Simulation summary

Co2WNbTa2Ti2 in P-4m2, No. 115 (superlattice, 1/1 stacking) was studied in GGA-PBEsol, where its energy of formation equals -0.12 eV/atom.
Within GGA-PBEsol, Mg2TiGeO6 in C2/m (1 + 1 superlattice) is found to have an energy of formation of -2.53 eV/atom.
Within r²SCAN, PdV5 in P4/mmm, No. 123 is found to have an energy of formation of -0.10 eV/atom.
Measurements on IrSi (Pnma) find a formation enthalpy of -127.6 kJ/mol, or -0.6612 eV/atom (powder, high-temperature mixing calorimetry). Within SCAN, MnP-type IrSi in Pnma, No. 62 (remark: doubtful: it includes the strain energy of another functional's geometry) is found to have an energy of formation of -0.73 eV/atom.
InAgSeS in R3m, No. 160 (superlattice, 1/1 stacking) was studied in GGA-PBEsol, where its energy of formation equals -0.35 eV/atom.
SnNiLaGe in Cmcm, No. 63 was studied in OFR2 (remark: doubtful: it includes the strain energy of another functional's geometry), where its energy of formation equals -0.76 eV/atom.
When CuAsS (Pnma) is measured, the formation enthalpy is -64.3 kJ/mol (at 298 K, by electromotive force measurements). lautite (CuAsS) in Pnma, No. 62 was studied in AM05 (remark: doubtful: it includes the strain energy of another functional's geometry), where its energy of formation equals -0.09 eV/atom.
Within r²SCAN, TiRbKCl5 in Pmmm, No. 47 (superlattice, 1/1 stacking) is found to have an energy of formation of -2.09 eV/atom.
When MoMgO4 (C2/m) is measured, the formation enthalpy is -1400 kJ/mol (298 K, Kubaschewski's thermochemical tables). Within SCAN+rVV10, wolframite-type MoMgO4 (remark: doubtful: it includes the strain energy of another functional's geometry) is found to have an energy of formation of -2.60 eV/atom.
Within SOGGA, Co2Pt in Pnma (remark: doubtful: it includes the strain energy of another functional's geometry) is found to have an energy of formation of -0.05 eV/atom.
Al4NiPtAgCo in Pmmm, No. 47 (superlattice, 1/1 stacking) was studied in HSE06 (remark: doubtful: it includes the strain energy of another functional's geometry), where its energy of formation equals -0.62 eV/atom.
SnV2Sb in Pmma, No. 51 (superlattice, 2/2 stacking) was studied in GGA-PBEsol, where its energy of formation equals -0.15 eV/atom.